Simulation summary

Q: What does PBE give for SiGe7 (P-43m) (remark: doubtful: the k-mesh, or the interpolation on it, may be too coarse)?
A: The bulk modulus K is 55 GPa.

Task: estimate the rVV10 result for monoclinic ferroelectric SnPS3.
Answer: atomic volume 24 Å3/atom
In experiments on it, the volume is 22.86 Å³/atom (diffraction).

Task: estimate the Tersoff (force field) result for Ge11Si (Cm) (ε_biax = +0.5% in the (010) plane).
Answer: atomic volume 23 Å3/atom

Task: estimate the GLLB-SC result for Zn3CdTe4 (P-43m).
Answer: reciprocal of the direction-averaged inverse hole effective mass 0.214 m₀

Task: estimate the PBE+rVV10L result for W2Hf2C3 (R-3m) (+1.5% strain applied along the [0001] axis).
Answer: density of states within about 0.2 eV of the Fermi energy 0.489 states/eV per atom

Q: What does LDA give for GaIn2P3 (Imm2)?
A: The atomic volume is 23 Å3/atom.

Q: What does PBE give for BiScO3 (R32) (remark: doubtful: it includes the strain energy of another functional's geometry)?
A: The heat of formation is -2.3 eV per atom.

Q: What does PBE+D3(BJ) give for BiCuH4 (Cmmm) (external pressure of 3 GPa)?
A: The density of states within about 0.2 eV of the Fermi energy is 0.233 states/eV per atom.

Q: What does r2SCAN+D4 give for K5Ag3 (P3m1) (remark: doubtful: it includes the strain energy of another functional's geometry)?
A: The heat of formation is 0.2 eV per atom.

Task: estimate the PBE+rVV10L result for B2 CoFe.
Answer: magnetization M 2.3 μ_B/atom
Measurements on it find a saturation moment per atom of 2.5 μB (ordered CsCl type, 298 K, atomically ordered, approximate value).

Task: estimate the PET-OMAD-S (machine-learned potential) result for cubic CaF2.
Answer: lowest optical phonon frequency at Γ (imaginary shown as negative) 250.1 1/cm

Q: What does PET-OMAD-S (machine-learned potential) give for TiZrN (Pmn2_1)?
A: The modulus of rigidity (Hill average) is 119.6 GPa and the polycrystalline Young's modulus (Hill) is 294.0 GPa.

Task: estimate the MACE-MPA-0 (machine-learned potential) result for Tl6Mo (Fm-3m).
Answer: atomic volume 28 Å3/atom

Task: estimate the r2SCAN result for Zn3Mg2O5 (Cm).
Answer: calculated bandgap energy 2.1 eV
In the lab, Zn0.6Mg0.4O (alloy, wurtzite, P63mc) shows an optical gap of 4.35 eV (film, 298 K, approximate, excitonic absorption edge, barrier layers, optical transmittance).

Task: estimate the PBE result for InSe (Pnnm) (on the lattice of InS).
Answer: average nearest-neighbor distance 2.628 Å and average of the 3 shortest interatomic distances from the Se site 2.667 Å

Task: estimate the PET-OMAD-S (machine-learned potential) result for TaTi3Si4 (Pmmm).
Answer: lowest optical phonon frequency at Γ (imaginary shown as negative) -41.10 1/cm

Task: estimate the MACE-MPA-0 (machine-learned potential) result for Ni4O5 (Cmcm) (remark: without LO-TO splitting).
Answer: ω_max(Γ) 472 1/cm

Q: What does r2SCAN+D3(BJ)-ATM give for AlScGa4N6 (Cm) (-2.4% strain applied along the [001] axis)?
A: The atomic volume is 11 Å3/atom.

Q: What does PBEsol give for Cr2GaCuSe6 (R3) (+0.5% strain applied along the [0001] axis)?
A: The cell parameter a is 6.348 Å, the lattice constant c is 16.62 Å, the volumetric mass density is 6.106 g/cm^3, the average nearest-neighbor distance is 2.410 Å, the shortest Cr nearest-neighbour distance is 2.425 Å and the largest Cr–ligand distance in the first coordination shell is 2.515 Å.

Q: What does SevenNet-l3i5 (machine-learned potential) give for NaH2P3O9 (P-1)?
A: The heat of formation is -1.9 eV per atom.

Task: estimate the PBE result for scheelite-type CrYO4.
Answer: cell parameter a 5.040 Å, lattice constant c 11.34 Å, volumetric mass density 4.724 g/cm^3, average nearest-neighbor distance 1.826 Å, shortest Y nearest-neighbour distance 2.350 Å and largest Y–ligand distance in the first coordination shell 2.417 Å
When it is measured, a = 5, c = 11.259 Å (synchrotron powder XRD).

Q: What does PBEsol give for NiAgPI (R3m)?
A: The volumetric mass density is 6.759 g/cm^3, the average nearest-neighbor distance is 2.407 Å, the cell parameter a is 3.515 Å, the lattice constant c is 22.35 Å and the average of the 6 shortest interatomic distances from the I site is 2.891 Å.

Task: estimate the PBE result for GaInN2 (P3m1) (+1.5% (10-10) biaxial strain, out-of-plane dimension fixed).
Answer: total energy per atom referenced to zero strain 6.086 meV per atom and average in-plane normal stress (+ tensile, − compressive) 4.711 GPa

Q: What does rSCAN give for TiMnO3-I?
A: The magnetization M is 0.0 μ_B/atom.

Task: estimate the PBE result for Heusler Co2MnSb (Fm-3m).
Answer: Fermi velocity averaged over the Fermi surface 4.280 10⁵ m/s and maximum local spin moment 3.342 μB

Q: What does PBEsol give for TaTiSi4 (Amm2) (+1% [010] uniaxial strain, lateral dimensions fixed)?
A: The average nearest-neighbor distance is 2.512 Å, the shortest Ta nearest-neighbour distance is 2.619 Å and the largest Ta–ligand distance in the first coordination shell is 2.931 Å.

Q: What does PBEsol give for ZrHf3O8 (Amm2) (ε_biax = +1.5% in the (010) plane)?
A: The calculated bandgap energy is 4.3 eV.

Q: What does PBE+D3(BJ) give for ZnMg6O7 (R-3m) (+0.8% strain applied along the [0001] axis)?
A: The calculated smallest direct gap is 3.162 eV.

Q: What does r2SCAN give for PdFeB2 (Pmc2_1) (using the FeCoB2 cell parameters) (remark: doubtful)?
A: The density of states within about 0.2 eV of the Fermi energy is 0.124 states/eV per atom.

Q: What does Stillinger-Weber (force field) give for CdHgSSe (P3m1) (-2% biaxial strain in the (0001) plane)?
A: The total energy per atom referenced to zero strain is 7.826 meV per atom and the average in-plane normal stress (+ tensile, − compressive) is -2.429 GPa.

Task: estimate the PET-OMat-S (machine-learned potential) result for Al2SrTe4 (I422) (using the BaAl2Te4 cell parameters).
Answer: lowest optical phonon frequency at Γ (imaginary shown as negative) 33.80 1/cm

Task: estimate the PBE+D3(BJ) result for MoSTe (P3m1) (+1% biaxial strain in the (0001) plane).
Answer: atomic volume 21 Å3/atom